According to r2SCAN+rVV10, RbAuI6 in P-1 has a volume per atom of 41 Å³/atom.
At the r²SCAN level, RaCuO2 in Cmcm, No. 63 shows a volume per atom of 18 Å³/atom.
At the r²SCAN level, RbMgH3 in R-3m, No. 166 shows a volume per atom of 15 Å³/atom.
According to r2SCAN+U+rVV10, RbMnRhCl6 in P312, No. 149 has a volume per atom of 28 Å³/atom.
At the r2SCAN+U level, Bi6FeNb3O18 in P1, No. 1 shows a volume per atom of 14 Å³/atom.
At the r2SCAN+rVV10 level, C4H12N2O8P2Zn2 in P-1, No. 2 shows a volume per atom of 9 Å³/atom.
According to r²SCAN, Ba2RhRuO6 in C2/m, No. 12 has a volume per atom of 13 Å³/atom.
At the r²SCAN level, CuSc6S4 in Cmcm shows a volume per atom of 19 Å³/atom.
According to r²SCAN, Cs2LiGa3F12 in R-3m, No. 166 has a volume per atom of 15 Å³/atom.
At the r2SCAN+U level, Na3Cr3SnO8 in R-3m, No. 166 shows a volume per atom of 11 Å³/atom.
According to r²SCAN, CoNi3Pt12 in P4/mmm has a volume per atom of 14 Å³/atom.
According to r²SCAN, Nb2ZnAl3 in P63/mmc, No. 194 has a volume per atom of 15 Å³/atom.
According to r²SCAN, Ta4FeRu3 in I4/mmm, No. 139 has a volume per atom of 15 Å³/atom.
At the r2SCAN+U+rVV10 level, Rb2CaCoCl6 in R-3m shows a volume per atom of 27 Å³/atom.
According to r2SCAN+rVV10, Cs2La6N2Te7 in C2/m has a volume per atom of 37 Å³/atom.
At the r²SCAN level, Y8RhAu2 in C2/m shows a volume per atom of 27 Å³/atom.
According to r²SCAN, LaRuIrGe2 in I-4m2, No. 119 has a volume per atom of 19 Å³/atom.
At the r²SCAN level, RaFe2S3 in Amm2, No. 38 shows a volume per atom of 23 Å³/atom.
At the r2SCAN+rVV10 level, Tl3NpSe4 in C2/c, No. 15 shows a volume per atom of 30 Å³/atom.
At the r²SCAN level, SrGa in Cmcm, No. 63 shows a volume per atom of 31 Å³/atom.
According to r2SCAN+rVV10, InTeAt in P21/c, No. 14 has a volume per atom of 40 Å³/atom.
At the r2SCAN+U level, CsCoRe2O8 in C2/m shows a volume per atom of 19 Å³/atom.
At the r²SCAN level, V3Rh2Pd3 in Immm, No. 71 shows a volume per atom of 14 Å³/atom.
At the r2SCAN+rVV10 level, Rb3Hg2Cl5F2 in I4/mmm, No. 139 shows a volume per atom of 28 Å³/atom.
According to r²SCAN, Cu3Pt3Se8 in R-3m, No. 166 has a volume per atom of 21 Å³/atom.
According to r²SCAN, Zr3Ni4Ge4 in Immm, No. 71 has a volume per atom of 15 Å³/atom.
When C7H14N4O5S (P1) is measured, the volume is 8.71 Å³/atom (298 K, diffraction). According to r2SCAN+rVV10, C7H14N4O5S in P1, No. 1 has a volume per atom of 8 Å³/atom.
According to r²SCAN, ScCmO3 in Pnma has a volume per atom of 13 Å³/atom.
According to r²SCAN, LaPt4P6 in C2/c, No. 15 has a volume per atom of 17 Å³/atom.
According to r2SCAN+U, CaCo2O4 in I41/a, No. 88 has a volume per atom of 11 Å³/atom.
At the r²SCAN level, Sc4PdPt3 in P4/mmm shows a volume per atom of 18 Å³/atom.
At the r²SCAN level, HfVW in Imma, No. 74 shows a volume per atom of 17 Å³/atom.